Simulation summary

We ran PBE+D3(BJ) on CuPS$_2$ (space group Pnma, #62) (remark: doubtful) and found that its lattice constant c is 14.07 Å.
In the lab, Au (Fm-3m) shows a volume of 16.88 Å³/atom (293 K, diffraction). We ran PBEsol on Au (space group Fm-3m) and found that its average volume per atom is 17 Å^3/atom.
We ran PBEsol on Mg$_3$ZnO$_4$ (space group P-43m, #215) and found that its mean clamped-ion dielectric constant is 3.447, its n$_{avg}$ (long-wavelength limit, mean over directions) is 1.857 and its birefringence Δn (n$_e$ − n$_o$) is 0.000.
When CePdGa$_6$ (space group P4/mmm, #123) is calculated with MS2 (remark: doubtful), the DOS within ~0.2 eV of E$_F$ is 0.792 states/eV per atom and the DOS spin polarization near E$_F$ is 58.85 %.
When PdP$_2$ (space group C2/c, #15) is calculated with r²SCAN, the average volume per atom is 17 Å^3/atom.
When HfGeO$_4$ (space group Cmmm, #65) is calculated with PBEsol (remark: without LO-TO splitting), the highest optical phonon frequency at Γ is 800 1/cm.
We ran GFN1-xTB (tight binding) on GeSi$_4$C$_5$ (space group R3m, #160) and found that its average volume per atom is 11 Å^3/atom.
We ran HSE06 on a sheet of GeS and found that its computed band gap E$_g$ is 3.3 eV.
We ran PET-OMat-S+D3(BJ) (machine-learned potential) on 1T-HfSe$_2$ (space group P-3m1, #164) (uniaxial strain ∥ [11-20]: -1.5%) and found that its frequency of the lowest Γ-point optical mode (negative values denote imaginary frequencies) is 86.73 1/cm.
When ReSnSe$_4$ (space group P-6m2, #187) is calculated with PBE+D3(BJ), the E$_{form}$ is -0.1 eV/atom.
We ran PBE on CaNi4O8 (space group R-3m) and found that its computed band gap E$_g$ is 0.0 eV.
We ran LAK on Na$_2$H$_8$AsPO$_{10}$ (space group Pm, #6) (external pressure of 3 GPa) (remark: doubtful: the cell isn't fully relaxed) and found that its hole effective mass (harmonic mean over directions) is 7.000 m_e.
We ran PBE+U on orthorhombic perovskite ScCrO$_3$ and found that its net magnetic moment μ is 0.6 μB/atom.
We ran PBE on Pb$_2$SnTiO$_6$ (space group Fm-3m, #225) ((001)-plane biaxial strain: -1.5%) and found that its hole effective mass (harmonic mean over directions) is 0.463 m_e.
Experiment gives LiTaO3 (trigonal, R3c) a density of 7.451 g/cm³ (293 K). We ran PBE on LiTaO$_3$ (space group R-3, #148) (ordered R3 structure with 57% unlike-atom pairs) and found that its crystallographic density D$_x$ is 5.165 g cm⁻³, its average nearest-neighbour interatomic distance is 1.880 Å, its a-axis lattice constant is 5.390 Å and its lattice constant c is 36.17 Å.
When AgAuO (space group Cmme, #67) (uniaxial strain ∥ [100]: +1.6%) is calculated with PBEsol, the maximum first-shell Au–neighbour separation r$_{max}$ is 1.996 Å and the average Poisson strain is -0.670 %.
We ran PBEsol on TiGe$_2$O$_6$ (space group C2, #5) ((001)-plane biaxial strain: +0.75%) and found that its a-axis lattice constant is 9.577 Å, its b-axis lattice constant is 5.014 Å, its lattice constant c is 5.755 Å, its crystallographic density D$_x$ is 3.476 g cm⁻³, its average nearest-neighbour interatomic distance is 1.753 Å and its distance from titanium to the closest atom in its first coordination shell is 1.802 Å.
In experiments on Cs2Pb2Br3I3 (alloy, Pnma), the band gap is 2.17 eV (film, 295 K, optical absorption). When Cs$_2$Pb$_2$Br$_3$I$_3$ (space group Pmmm, #47) is calculated with HSE06@PBE, the computed band gap E$_g$ is 1.6 eV.
Measurements on WO2 (P21/c) find a formation enthalpy of -589.6 kJ/mol (298 K, Kubaschewski thermochemical tables). When rutile WO$_2$ is calculated with PBE, the E$_{form}$ is -1.9 eV/atom.
When AlCu (space group P-6m2, #187) is calculated with LDA, the DOS within ~0.2 eV of E$_F$ is 0.241 states/eV per atom and the mean carrier speed at the Fermi energy is 8.183 10⁵ m/s.
We ran r²SCAN on NbWAl10 (space group R-3) (+1% uniaxial strain along [0001]) and found that its average Poisson strain is -0.247 %.
We ran HSE06@PBE on a 2D sheet of SnSe$_2$ (ΔL/L$_0$ = +2.4% along the in-plane direction orthogonal to a shortest lattice vector, other dimensions clamped) and found that its EA is 5.2 eV.
We ran WC on D1a WNi$_4$ and found that its computed band gap E$_g$ is 0.0 eV.
As measured, NaNO3 (R-3c) has a volume of 12.48 Å³/atom (293 K, diffraction). We ran PBE on nitratine (NaNO3) (space group R-3c) and found that its average volume per atom is 13 Å^3/atom.